{"formula": "O₃Os", "sg": "Pm3̄m, cubic", "xc": "LDA", "remark": "doubtful", "mean density of states in a window of roughly ±0.4 eV centred on E_F [states/eV per atom]": 0.367}
{"formula": "MoP₃TaW", "sg": "Pm, monoclinic", "xc": "PBE", "atomic volume [Å^3/atom]": 15.0}
{"formula": "BaAuInAs2", "sg": "P3m1", "case": "neutral Au-on-As antisite (3-fold site), 30-atom cell", "xc": "PBEsol", "average outward movement of the atoms coordinating the defect site [Å]": 0.004, "displacement d_max of the most displaced host atom [Å]": 0.223}
{"formula": "MnP2GeSe6", "sg": "C2", "case": "sheet, 1 layer", "xc": "rev-vdW-DF2", "mean nearest-neighbour (NN) spacing [Å]": 2.335, "height difference Δz between the highest and lowest atoms [Å]": 3.452, "a-axis lattice constant [Å]": 6.481}
{"formula": "AlBN2", "sg": "R3m", "case": "neutral B vacancy, 28-atom cell, from the pure elements", "xc": "PBE", "formation energy E_f [eV]": 5.71}
{"formula": "GeHgSb₂Te₅", "sg": "P3m1, trigonal", "xc": "rev-vdW-DF2", "a-axis lattice constant [Å]": 4.333, "lattice parameter c [Å]": 16.74}
{"formula": "AlB2P3", "sg": "I-4m2", "xc": "MACE-MPA-0 (machine-learned potential)", "atomic volume [Å^3/atom]": 14.1}
{"formula": "PbSe₂SnTe", "sg": "R3m, rhombohedral", "case": "tellurium-site iodine (I_Te), 1 of 7 replaced", "xc": "r2SCAN+rVV10", "remark": "doubtful: it includes the strain energy of another functional's geometry", "energy of substitution [eV]": -0.79}
{"formula": "Al2AsSb", "sg": "R3m", "case": "Mg substituting for Al (next to 3 As and 1 Sb), 1 in 14", "xc": "PBE", "a-axis lattice constant [Å]": 4.215, "lattice parameter c [Å]": 21.02, "⟨d⟩ from the doped site to its 4 NNs [Å]": 2.684, "relative variation of the volume per atom [%]": 0.562}
{"formula": "AlAs₂In₄P₃", "sg": "R3m, rhombohedral", "case": "(112̄0) slab, film thickness 4.1 Å", "xc": "PBE", "calculated direct gap E_g,dir [eV]": 2.075}
{"formula": "ordered Cd₀.₂₅Zn₀.₇₅O", "sg": "P3m1, trigonal", "case": "zinc-site gallium (Ga_Zn) (site 3 of 3), 8.33% Ga doping, +0.75% biaxial strain in the (0001) plane", "xc": "PBE", "calculated electronic gap between occupied and empty levels [eV]": 0.000}
{"formula": "Pd2HgTe3", "sg": "P-3m1", "xc": "r2SCAN", "atomic volume [Å^3/atom]": 25.3}
{"formula": "Al₄As₂PSb", "sg": "Pmm2, orthorhombic", "case": "phosphorus-site selenium (Se_P), 1 of 4 replaced", "xc": "PBEsol", "energy of substitution [eV]": 0.56}
{"formula": "IrPtSi₂", "sg": "P2₁/m, monoclinic", "case": "(010) slab, film thickness 5.4 Å", "xc": "PBE", "E_vac − E_F [eV]": 4.82}
{"formula": "Nb", "case": "(110) slab, film thickness 9.2 Å", "xc": "PBE", "E_vac − E_F [eV]": 4.12, "experimental value": "work function = 4.63 eV ((110) face)"}
{"formula": "CdMgO₄Zn₂", "sg": "Amm2, orthorhombic", "xc": "PBEsol", "v_L (polycrystal) [km s⁻¹]": 5.405, "polycrystalline transverse sound velocity [km s⁻¹]": 2.300, "Debye characteristic temperature from elastic data [K]": 325.4}
{"formula": "AlMnY", "sg": "P4/nmm, tetragonal", "case": "(100) slab, film thickness 10.5 Å", "xc": "PBEsol", "mean density of states in a window of roughly ±0.2 eV centred on E_F [states/eV per atom]": 0.988, "spin polarization ratio near the Fermi energy [%]": -17.78, "maximum spin magnetic moment on a single atom [Bohr magnetons]": 2.548}
{"formula": "KO₃Pd₂", "sg": "R3̄m, rhombohedral", "xc": "MACE-MPA-0 (machine-learned potential)", "atomic volume [Å^3/atom]": 17.4, "experimental value": "volume = 16.66 Å³/atom (293 K, diffraction)"}
{"formula": "CdI2-type Cl₂Mg", "case": "two-dimensional structure, 3 monolayers", "xc": "r2SCAN+D3(BJ)", "ionization energy [eV]": 8.48}
{"formula": "SiTe₂", "case": "silicon-site indium (In_Si) in a sheet, x_In = 14.3%", "xc": "PBE", "E_vac − E_F [eV]": 4.85}
{"formula": "Bi₂GeTe₄", "sg": "R3m, rhombohedral", "case": "two-dimensional structure, layer count 1", "xc": "LDA", "remark": "doubtful", "E_vac − E_CBM [eV]": 4.47}
{"formula": "Na6MnCl8", "sg": "Fm-3m", "xc": "PBEsol", "total magnetic moment per atom [Bohr magnetons per atom]": 0.33}
{"formula": "AsIn", "case": "(110)-oriented slab, ≈9 Å thick, As → P substitution at the outermost As sites", "xc": "HSE06@PBE", "calculated band-gap energy [eV]": 1.31}
{"formula": "Co", "sg": "Fm-3m", "case": "Cr substituting for Co, 1 in 27", "xc": "PBE", "remark": "doubtful", "mean density of states in a window of roughly ±0.4 eV centred on E_F [states/eV per atom]": 1.148, "spin polarization ratio near the Fermi energy [%]": -66.65, "total magnetization of the cell [Bohr magnetons]": 39.8, "maximum spin magnetic moment on a single atom [Bohr magnetons]": 2.158}
{"formula": "ZrTe2", "sg": "P-3m1", "case": "sheet, 3 layers", "xc": "LDA", "mean density of states in a window of roughly ±0.2 eV centred on E_F [states/eV per atom]": 0.333}
{"formula": "FeNi₂", "sg": "I4/mmm, tetragonal", "xc": "MEAM (force field)", "atomic volume [Å^3/atom]": 11.3}
{"formula": "Al₂As₅BIn₂", "sg": "Cm, monoclinic", "xc": "PBEsol", "atomic volume [Å^3/atom]": 22.6}
{"formula": "B19 TiPt", "sg": "Pmma", "case": "(001) surface, 9.6 Å film", "xc": "PBE", "remark": "doubtful: it includes the strain energy of another functional's geometry", "surface energy σ [J m⁻²]": 1.92}
{"formula": "Ba₃S₆Sc₂", "sg": "Fmmm, orthorhombic", "case": "barium-site lanthanum (La_Ba) (13-fold site), 1 of 9 replaced", "xc": "PBE", "calculated largest energy gap near the Fermi level [eV]": 1.141, "calculated electronic gap between occupied and empty levels [eV]": 0.000}
{"formula": "SSb₂Te₂", "case": "two-dimensional structure", "xc": "HSEsol", "calculated largest energy gap near the Fermi level [eV]": 1.328, "calculated electronic gap between occupied and empty levels [eV]": 1.328}
{"formula": "face-centered cubic Ru", "case": "neutral lattice vacancy (Vac_Ru), 27-atom host supercell", "xc": "SCAN", "mean density of states in a window of roughly ±0.4 eV centred on E_F [states/eV per atom]": 1.024}
{"formula": "ordered Hg₀.₅Mg₀.₅Se", "sg": "P6₃mc, hexagonal", "case": "selenium-site antimony (Sb_Se) (next to 1 Hg and 3 Mg), 1 of 16 replaced", "xc": "MACE-MPA-0 (machine-learned potential)", "energy of substitution [eV]": 2.20}